InP (indium phosphide), film, in (110) orientation,, film thickness ~10 Å by PBEsol => lattice parameter a 4.150 Å, b 5.869 Å, average distance from each atom to its closest neighbor 2.526 Å, geometric thickness (center to center of the outermost atoms) 8.777 Å
orthorhombic TiRuO₄ (space group Cmmm, No. 65), (010) surface plane, film thickness 13.2 Å by PET-OMat-S (machine-learned potential) => surface energy 0.49 J/m2
rhombohedral Al₃In (space group R3̄m, No. 166), neutral hydrogen interstitial, -1.5% biaxial strain in the (111) plane, 36-atom supercell by r2SCAN => density of states within about 0.4 eV of the Fermi energy 0.400 states/eV per atom
tetragonal TeSe (space group P4/mmm, No. 123) by PBEsol => lattice parameter a 4.194 Å, lattice parameter c 2.978 Å, density ρ 6.548 g/cm3, average distance from each atom to its closest neighbor 2.966 Å, closest atom–atom distance 2.966 Å
monoclinic Al₂PAs (space group Cm, No. 8) by PBE => volume per atom 22.1 Å³/atom
monoclinic ZrTiGeSi₃ (space group C2, No. 5) by PBEsol => density of states within about 0.4 eV of the Fermi energy 0.347 states/eV per atom
As4Se3S3, sheet by PBE (remark: doubtful) => VBM depth below vacuum 5.79 eV
chalcopyrite silver gallium sulfide, neutral vacant gallium site, vs. pure elements, 32 atoms/cell by PBEsol => E_f 4.19 eV
orthorhombic Ir₃RuRh₆Ni₂Al₁₂ (space group Fmm2, No. 42) by SevenNet-l3i5 (machine-learned potential) => volume per atom 13.4 Å³/atom
W2S3Se (space group Pmn21), sheet, 1 layer by LDA (remark: doubtful) => VBM depth below vacuum 5.65 eV
monoclinic Sc₃Al₂N₅ (space group C2/m, No. 12), (100) surface plane, film thickness 10.4 Å by PBE => average distance from each atom to its closest neighbor 2.038 Å, film thickness (nucleus to nucleus) 9.666 Å, closest atom–atom distance 1.859 Å
Pb2TeS (space group P4/mmm) by revTPSS => volume per atom 30.5 Å³/atom
cubic zinc selenide, (110) surface plane, film thickness 10.0 Å by PBEsol => electron affinity 3.87 eV; vs experimental value: electron affinity 4.12 eV ((110) face, photoemission ionisation energy minus band gap)
monoclinic HfO2 (space group P21/c), (010) surface, 10.3 Å film by PBEsol => VBM depth below vacuum 3.63 eV
rhombohedral HfZrCSe (space group R3m, No. 160), phosphorus dopant on a selenium site, 25% P doping, -2.4% biaxial strain in the (0001) plane by PBEsol => lattice parameter a 3.352 Å, lattice parameter c 18.78 Å, doped-site bond distance d_avg, averaged over the 6 nearest neighbours 2.700 Å, volume change per atom -1.324 %
orthorhombic Pd₂GeSi (space group Pmc2₁, No. 26), (010) surface plane, film thickness 18.8 Å by PBE => average distance from each atom to its closest neighbor 2.471 Å, film thickness (nucleus to nucleus) 17.59 Å, closest atom–atom distance 2.379 Å
orthorhombic CrTiHfN₃ (space group Imm2, No. 44), (010) surface plane, film thickness 4.3 Å by r2SCAN => average distance from each atom to its closest neighbor 2.087 Å, film thickness (nucleus to nucleus) 2.587 Å, closest atom–atom distance 2.042 Å
orthorhombic Mo₂WSn₆ (space group C222, No. 21) by PBE => volume per atom 19.9 Å³/atom
rhombohedral Sn₂S₃Te (space group R3̄m, No. 166) by PBEsol => lattice parameter a 7.725 Å, lattice parameter c 17.76 Å
trigonal MgHgZn₂S₄ (space group P3m1, No. 156), (112̄0) surface plane, film thickness 9.8 Å by revPBE => electron affinity 3.90 eV
zinc-blende gallium phosphide (space group F4̄3m, No. 216), (110) surface plane, film thickness 5.8 Å by PBEsol => average distance from each atom to its closest neighbor 2.335 Å, film thickness (nucleus to nucleus) 4.269 Å, closest atom–atom distance 2.320 Å
tetragonal K₂TaNbO₆ (space group P4/mmm, No. 123), ruthenium dopant on a niobium site, on 1 of 4 sublattice sites by PBE => lattice parameter a 4.013 Å, lattice parameter c 8.026 Å, doped-site bond distance d_avg, averaged over the 6 nearest neighbours 1.987 Å, volume change per atom -0.919 %
CoPt, (001) film, about 9 Å thick ({311} on the underlying cubic axes) by r2SCAN => E_vac − EF 5.09 eV
tetragonal Hf₂Zr₂SiGe₃O₁₆ (space group P4̄m2, No. 115) by PBEsol => calculated energy band gap 4.41 eV
Mg2ZnCdSn4O12 (space group Pm) by r2SCAN (remark: doubtful: it includes the strain energy of another functional's geometry) => energy of mixing ΔE_mix (reference states: MgZnSn₂O₆ and MgCdSn₂O₆, both in space group Pmc21) 3.202 meV/atom
rhombohedral InAlSb₂ (space group R3m, No. 160), (112̄0) surface plane, film thickness 6.8 Å by PBEsol => VBM depth below vacuum 4.82 eV
rhombohedral Zr₂Ta₃ (space group R3̄m, No. 166), (0001) surface plane, film thickness 9.8 Å by PBEsol => E_vac − EF 3.13 eV
tetragonal SnGe₃Se₈ (space group P4̄, No. 81), bismuth dopant on a germanium site (site 1 of 2), on 1 of 6 sublattice sites by PBEsol => lattice parameter c 10.17 Å, doped-site bond distance d_avg, averaged over the 4 nearest neighbours 2.747 Å, volume change per atom 1.218 %
KNaAlGaTe4 (space group I222) by PBE => volume per atom 31.8 Å³/atom
LaYAl2O6 (space group R32), neutral O vacancy (6-fold site), 40-atom cell by HSE06@PBE => calculated largest energy gap near the Fermi level 3.293 eV, calculated E_LUMO − E_HOMO 2.710 eV
trigonal Cd₂MgS₃ (space group P3m1, No. 156), arsenic dopant on a sulfur site (next to 1 Cd and 3 Mg), on 1 of 12 sublattice sites by mBJ => cell spin magnetic moment 1 μ_B, largest local spin magnetic moment μ_spin 0.388 μ_B
PdSe (space group P-3m1), neutral Pd vacancy, 36-atom cell by r2SCAN => density of states within about 0.4 eV of the Fermi energy 0.549 states/eV per atom